Calculated properties

rhombohedral P (space group R-3m, rhombohedral), +1.2% [0001] uniaxial strain by rVV10 → volume 26 Å³/atom [experiment: unstrained P (Cmce): volume = 19.03 Å³/atom (293 K, diffraction)]
trigonal Ge3S5Te (space group P3m1, trigonal), lattice fixed to that of Hf3S5Te by r²SCAN+rVV10 → density of states within about 0.2 eV of the Fermi level 0.237 states/eV per atom
monoclinic CH6N4O4 (space group P2_1/c, monoclinic) by r²SCAN+D4 (remark: doubtful) → electron effective mass 5.67 m_e
tetragonal LaNiRhSn2 (space group P4/nmm, tetragonal), -1.5% equibiaxial strain in (001) by DFT-r2SCAN → energy relative to the unstrained cell 4.682 meV/atom, mean in-plane stress, positive in tension -2.407 GPa
SiSn (space group P63mc) by DFT (LDA) → volume 26 Å³/atom
Fe5BPb2 (space group I4/mcm) by PBEsol+DMFT → largest lasting moment of a d shell in the paramagnet 2.147 μB, largest instantaneous moment of a d shell 2.501 μB, mass enhancement of the quasiparticles 4.359
hexagonal InBi (space group P-6m2, hexagonal), -2% [0001] uniaxial strain by DFT-PBEsol → mean Fermi velocity 10.07 10⁵ m/s, uniaxial stress, positive in tension -0.176 GPa
α-WCl6, under 3 GPa by r²SCAN+D3(BJ) (remark: doubtful) → electron effective mass 1.10 m_e
TlInBiH (space group P3m1) by DFT (LDA) (remark: without LO-TO splitting) → highest zone-center phonon 1340 cm-1
triclinic C14H6Mn2O6 (space group P-1, triclinic) by PBEsol+DMFT → largest lasting moment of a d shell in the paramagnet 0.057 μB, largest instantaneous moment of a d shell 1.642 μB
rhombohedral In5N3PAs (space group R3m, rhombohedral) by rMS-RPBEl (remark: doubtful: it includes the strain energy of another functional's geometry) → formation energy 0.2 eV/atom
trigonal Ga2Al2NP3 (space group P3m1, trigonal) by B3PW91 → computed smallest direct gap 1.348 eV
C6H2Cl2O4 (space group P21/c) by DFT-r2SCAN → hole mass (harmonic mean over directions) 3.327 m_e
Li2InBS4 (space group I-4) by WC → electron effective mass 0.39 m_e
orthorhombic PtCuPS2 (space group Cmc2_1, orthorhombic) by optB88-vdW → formation energy -0.5 eV/atom
cubic ZrFeCoGa (space group F-43m, cubic) by DFT-PBEsol → bulk modulus 192 GPa
tetragonal Ti2Ta2N3 (space group I4/mmm, tetragonal) by PET-OMat-S (machine-learned potential) → volume 11 Å³/atom
hexagonal Co4PdCu (space group P-6, hexagonal) by DFT-r2SCAN → lowest optical phonon at the zone centre (negative if imaginary) 131.6 cm⁻¹
rhombohedral CsNaTlBi (space group R3m, rhombohedral) by MACE-MPA-0 (machine-learned potential) → elastic constant C44 4.71 GPa, Poisson's ratio (Hill average) 0.297, longitudinal speed of sound in a polycrystal 1.766 km/s, transverse speed of sound in a polycrystal 0.949 km/s, elastic Debye temperature 90.08 K
tetragonal Ba5Bi2O2 (space group P4/mmm, tetragonal) by DFT (LDA) (remark: doubtful: it includes the strain energy of another functional's geometry) → formation energy -1.8 eV/atom
monoclinic La3Sn4Ge2 (space group C2/m, monoclinic) by DFT-PBEsol → bulk modulus 62 GPa
Ag2CoSiTe4 (space group I-4) by DFT-PBEsol (remark: not the ground state) → volume 28 Å³/atom
hexagonal HfTaAl (space group P6_3/mmc, hexagonal) by BEEF-vdW (remark: without LO-TO splitting) → highest zone-center phonon 339 cm-1
Ca6AlFeO2 (space group Fm-3m) by MGGAC → density of states within about 0.2 eV of the Fermi level 0.384 states/eV per atom, spin polarisation near the Fermi level 70.30 %, largest spin moment on one atom 3.156 μB